DFT results

crystal  space group  case  method  remark  result  observed
CaTiZnGa  F-43m  using the CaScZnGa cell parameters  DFT (PBEsol)  -  density of states within about 0.2 eV of the Fermi level 0.952 states/eV per atom; mean Fermi velocity 2.252 10⁵ m/s; spin polarisation near the Fermi level 44.50 %; largest spin moment on one atom 0.872 μB; Drude plasma energy (mean over directions) 2.958 eV; resistivity times mean free path, ρλ (mean over directions) 23.54 10⁻¹⁶ Ω m²  -
BeZnSi₂Sb₄  I-4  -  DFT (PBEsol)  doubtful  mean electronic relative permittivity 15.35; long-wavelength refractive index (mean over directions) 3.918  -
rock-salt RbI  Fm-3m  -  DFT-LDA  -  volume 44.9 Å³ per atom  volume = 49.47 Å³/atom (diffraction)
TaS₂H  R3m  -  optB88-vdW  -  elastic constant C13 11.56 GPa; elastic constant C33 48.68 GPa; elastic constant C44 13.89 GPa; Poisson's ratio (Hill average) 0.244  -
SrPdTe  P-6m2  -  r2SCAN meta-GGA  -  energy of formation -1.29 eV per atom  -
Pd₅Cu  P4/mmm  -  DFT (PBEsol)  -  lowest optical phonon at the zone centre (negative if imaginary) 76.26 cm⁻¹  -
MgHg₃RhNi  C2/m  -  DFT (PBEsol)  -  lowest optical phonon at the zone centre (negative if imaginary) 26.80 cm⁻¹  -
TaRhCo₄  F-43m  -  MACE-MPA-0 (machine-learned potential)  -  longitudinal speed of sound in a polycrystal 5.647 km/s; transverse speed of sound in a polycrystal 2.881 km/s; elastic Debye temperature 414.3 K  -